First-principles data

Formula  Symmetry  System  Method  Remark  Result  experiment
ordered BeSn0.5Si0.5As2  I-4  -  HSE06  -  atomic volume 20.4 A^3/atom  -
YScIn2N4  P2/m  (001) in-plane biaxial strain of +1.2%  r2SCAN0  -  calculated lowest direct band-gap energy E_dir 4.011 eV  -
BeZn4S5  I-4m2  (001) in-plane biaxial strain of +2.4%  r2SCAN  without LO-TO splitting  ω_max(Γ) 541 1/cm  -
ordered Ba0.5Sr0.5PtGaSn2  Amm2  -  HSE06  -  polycrystalline P-wave velocity 3.632 km/s; transverse wave speed cT in a polycrystalline solid 1.939 km/s; θD from elastic constants 221.5 K  -
NaMgAs  R-3m  -  PBEsol  -  E_form -0.60 eV/atom  -
Na2Pb2S3  C2/m  under uniaxial strain of +1.5% in the [001] direction  r2SCAN  -  atomic volume 29.0 A^3/atom  -
CsKPbF6  P3m1  -  vdW-DF3-opt2  doubtful: the cell is unstable against strain in DFT  bulk modulus 27 GPa  -
α-quartz SiO2  P3_221  -  PBEsol  without LO-TO splitting  ω_max(Γ) 1134 1/cm  highest zone-centre phonon 1157 cm⁻¹ (1.5 K, infrared reflectivity fit)